compound	symmetry	case	functional	volume [Å^3/atom]	observed
Sr4ZnCdSi4O2S12	P-4	-	DFT (PBEsol)	22.3	-
Zn2InSb2	I4/mmm	(110) biaxial strain, ε = +1.2%	vdW-DF-cx	24.5	-
SrNiMnGe2	I-4m2	(110) biaxial strain, ε = -1%	MACE-MPA-0 (machine-learned potential)	18.5	-
Bi3InSe6	R3m	-	r²SCAN+D3(BJ)	28.1	-
Sc2AsTe	R-3m	+3% strain applied along the [11-20] axis	DFT (r2SCAN)	23.3	-
bismuth	Pnma	under an applied pressure of 2 GPa	PET-OMAD-S (machine-learned potential)	31.3	Bi (R-3m) at ambient pressure: volume 35.38 Å³/atom (diffraction)
magnesium hexafluorogermanate	P-31c	-	DFT (PBEsol)	11.6	-
Ag2CdGeSeTe3	Aem2	Cm-type order, 42% pairs of dissimilar atoms	DFT (r2SCAN)	30.7	-
ordered Ti0.8Zr0.2Fe	P4/mmm	-	MACE-MPA-0 (machine-learned potential)	13.5	-
MgZrPt	P-62m	-	DFT (PBEsol)	18.5	-
GeSiC	Ima2	at 9 GPa	DFT (r2SCAN)	12.7	-
Be2ZnCd2SSe4	Cm	Cm-type order, 67% pairs of dissimilar atoms	DFT (PBEsol)	21.4	-
NaGaAsH	P63mc	-	DFT (r2SCAN)	18.5	-
cubic perovskite SrTaO3	Pm-3m	-	PET-MAD-S 1.6 (machine-learned potential)	13.0	-
Ag3CuSe2	R32	-1% biaxial strain in the (11-20) plane	r²SCAN+SOC	21.1	-
URhSn	P-62m	-	PET-OMat-S (machine-learned potential)	21.2	-